With GGA-PBEsol, we obtain for α-Sn (space group Fd-3m) an electronic DOS in a window of about ±0.4 eV centered on the Fermi energy of 0.089 states/eV per atom, a VRH shear modulus G of 21.54 GPa, an E_VRH of 55.11 GPa, a single-crystal elastic constant C11 of 62.01 GPa, a single-crystal elastic constant C12 of 31.37 GPa and a single-crystal elastic constant C44 of 27.07 GPa. As measured, Sn (Fd-3m) has a C11 of 69 GPa (semiconducting form), a C12 of 29 GPa (diamond) and a C44 of 36.2 GPa (inelastic neutron scattering). As measured, Sn (tetragonal, I41/amd) has a shear modulus of 20.38 GPa (polycrystal). As measured, Sn (β, I41/amd) has a Young's modulus of 49.9 GPa (293 K).

Calculations on fcc Pd with GGA-PBE (remark: doubtful: the average over energy may be far from the value at the Fermi level itself, and can even change the other way) yield an electronic DOS in a window of about ±0.4 eV centered on the Fermi energy of 1.653 states/eV per atom.

Calculations on hcp Mg with GGA-PBE yield an electronic DOS in a window of about ±0.4 eV centered on the Fermi energy of 0.411 states/eV per atom.

Calculations on TiVRu2 (space group Fm-3m) with LAK (remark: doubtful) yield an electronic DOS in a window of about ±0.4 eV centered on the Fermi energy of 0.822 states/eV per atom.

Calculations on Cu3Rh (space group Pm-3m) with GGA-PBEsol yield an electronic DOS in a window of about ±0.4 eV centered on the Fermi energy of 0.803 states/eV per atom, a Γ-point frequency of the computational cell's topmost phonon branch of 260.0 1/cm and a ΔH_mix from the Fm-3m end members Rh and Cu of 61.39 meV atom⁻¹.

Calculations on AgMg (space group R-3m) with GGA-PBEsol yield an electronic DOS in a window of about ±0.4 eV centered on the Fermi energy of 0.287 states/eV per atom.

Calculations on CsCl-type ScZn with GGA-PBEsol yield an electronic DOS in a window of about ±0.4 eV centered on the Fermi energy of 0.866 states/eV per atom, a VRH shear modulus G of 47.45 GPa, an E_VRH of 119.7 GPa, a single-crystal elastic constant C11 of 116.7 GPa, a single-crystal elastic constant C12 of 67.02 GPa and a single-crystal elastic constant C44 of 73.04 GPa.

With GGA-PBEsol, we obtain for FeAg3 (space group Pm-3m) (remark: not the ground state) an electronic DOS in a window of about ±0.4 eV centered on the Fermi energy of 1.246 states/eV per atom, a DOS spin polarization near EF of -78.04 %, a Γ-point frequency of the computational cell's topmost phonon branch of 190.2 1/cm and a max. atomic spin moment ms of 2.978 μ_B.

Calculations on rock salt HfN (space group Fm-3m) with r²SCAN yield an electronic DOS in a window of about ±0.4 eV centered on the Fermi energy of 0.294 states/eV per atom, a free-carrier plasma energy averaged over all directions of 9.344 eV and a mean ρ0 × λ over crystal directions of 6.581 10⁻¹⁶ Ω m². In experiments on HfN (Fm-3m), the plasma energy is 8.01 eV (film, 295 K, Drude-Lorentz fit to published optical spectra).

With GGA-PBEsol, we obtain for Ca3Cd2Tl (space group P-3m1) an electronic DOS in a window of about ±0.4 eV centered on the Fermi energy of 0.538 states/eV per atom, a Γ-point frequency of the computational cell's topmost phonon branch of 171.4 1/cm and a CaTl–CaCd mixing energy (Pm-3m endmembers as reference) of -10.27 meV atom⁻¹.

Calculations on N2ScTi (space group P4/nmm) (2 + 2 superlattice) with GGA-PBE yield an electronic DOS in a window of about ±0.4 eV centered on the Fermi energy of 0.283 states/eV per atom.

With MS2, we obtain for bcc V an electronic DOS in a window of about ±0.4 eV centered on the Fermi energy of 1.616 states/eV per atom.

With LAK, we obtain for 3C-Ag an electronic DOS in a window of about ±0.4 eV centered on the Fermi energy of 0.295 states/eV per atom.

Calculations on ZrTiN2 (space group P4/nmm) (2 + 2 superlattice) with PBE+SOC yield an electronic DOS in a window of about ±0.4 eV centered on the Fermi energy of 0.385 states/eV per atom.

Calculations on HfNbB4 (space group Pmmm) with GGA-PBEsol yield an electronic DOS in a window of about ±0.4 eV centered on the Fermi energy of 0.241 states/eV per atom, a VRH shear modulus G of 240.4 GPa, an E_VRH of 562.3 GPa, a Γ-point frequency of the computational cell's topmost phonon branch of 832.6 1/cm, a HfB2–NbB2 mixing energy (P6/mmm endmembers as reference) of 1.107 meV atom⁻¹ and a polycrystalline Poisson's ratio ν (Hill average) of 0.170. In experiments on Nb0.5Hf0.5B2 (alloy, P6/mmm), the Young's modulus is 586 GPa (97.4% dense, micro-indentation at 3 N).

Calculations on bcc In with LDA yield an electronic DOS in a window of about ±0.4 eV centered on the Fermi energy of 0.482 states/eV per atom.

Calculations on Mg7Zn (space group P-6m2) with GGA-PBEsol yield an electronic DOS in a window of about ±0.4 eV centered on the Fermi energy of 0.373 states/eV per atom, a Γ-point frequency of the computational cell's topmost phonon branch of 274.9 1/cm and a ΔH_mix from the P63/mmc end members Zn and Mg of 5.538 meV atom⁻¹.

With rSCAN, we obtain for LaPdPb2 (space group P4/mmm) an electronic DOS in a window of about ±0.4 eV centered on the Fermi energy of 0.573 states/eV per atom.

With PBE+D4, we obtain for Li2AlZn (space group F-43m) (1 + 1 superlattice) an electronic DOS in a window of about ±0.4 eV centered on the Fermi energy of 0.234 states/eV per atom.

Calculations on BaZn (space group R-3m) with GGA-PBEsol yield an electronic DOS in a window of about ±0.4 eV centered on the Fermi energy of 0.827 states/eV per atom, a VRH shear modulus G of 16.78 GPa, an E_VRH of 40.99 GPa, a single-crystal elastic constant C11 of 48.57 GPa, a single-crystal elastic constant C12 of 13.33 GPa and a single-crystal elastic constant C13 of 10.90 GPa.

Calculations on L12 PdPt3 with r²SCAN (remark: doubtful) yield an electronic DOS in a window of about ±0.4 eV centered on the Fermi energy of 1.423 states/eV per atom.

Calculations on Pt4STe3 (space group I-42m) with LDA yield an electronic DOS in a window of about ±0.4 eV centered on the Fermi energy of 0.288 states/eV per atom.

Calculations on δ′-Al3Li with GGA-PBE yield an electronic DOS in a window of about ±0.4 eV centered on the Fermi energy of 0.327 states/eV per atom, a VRH shear modulus G of 37.81 GPa, an E_VRH of 94.87 GPa, a single-crystal elastic constant C11 of 127.1 GPa, a single-crystal elastic constant C12 of 33.11 GPa and a single-crystal elastic constant C44 of 32.68 GPa.

With GGA-PBEsol, we obtain for C3Hf4N (space group Pm-3m) (remark: doubtful) an electronic DOS in a window of about ±0.4 eV centered on the Fermi energy of 0.180 states/eV per atom.

With GGA-PBE, we obtain for Os2Y (space group P63/mmc) (on the lattice of ZrOs2) an electronic DOS in a window of about ±0.4 eV centered on the Fermi energy of 0.887 states/eV per atom.

With GGA-PBE, we obtain for Al6TaV (space group Cmmm) an electronic DOS in a window of about ±0.4 eV centered on the Fermi energy of 0.253 states/eV per atom, a VRH shear modulus G of 100.2 GPa, an E_VRH of 237.6 GPa, a Γ-point frequency of the computational cell's topmost phonon branch of 396.5 1/cm, a VAl3–TaAl3 mixing energy (I4/mmm endmembers as reference) of 7.886 meV atom⁻¹ and a polycrystalline Poisson's ratio ν (Hill average) of 0.186.

With GGA-PBEsol, we obtain for Ag3Ir (space group Pm-3m) an electronic DOS in a window of about ±0.4 eV centered on the Fermi energy of 0.744 states/eV per atom, a Γ-point frequency of the computational cell's topmost phonon branch of 196.5 1/cm and a ΔH_mix from the Fm-3m end members Ir and Ag of 414.3 meV atom⁻¹.

With GGA-PBE, we obtain for PtAu (space group P4/mmm) (remark: doubtful) an electronic DOS in a window of about ±0.4 eV centered on the Fermi energy of 0.814 states/eV per atom.

Calculations on δ-NTi with r²SCAN yield an electronic DOS in a window of about ±0.4 eV centered on the Fermi energy of 0.407 states/eV per atom, a free-carrier plasma energy averaged over all directions of 7.869 eV and a mean ρ0 × λ over crystal directions of 5.988 10⁻¹⁶ Ω m². In the lab, it shows a plasma energy of 7 eV.

With LAK, we obtain for Li5Mg3 (space group Cmmm) an electronic DOS in a window of about ±0.4 eV centered on the Fermi energy of 0.415 states/eV per atom.

With r²SCAN, we obtain for BaSr (space group P4/mmm) an electronic DOS in a window of about ±0.4 eV centered on the Fermi energy of 1.492 states/eV per atom and a ΔH_mix from the Fm-3m end members Sr and Ba of -0.570 meV atom⁻¹.

With GGA-PBEsol, we obtain for Pb3S4Y (space group Pm-3m) (remark: doubtful) an electronic DOS in a window of about ±0.4 eV centered on the Fermi energy of 0.391 states/eV per atom.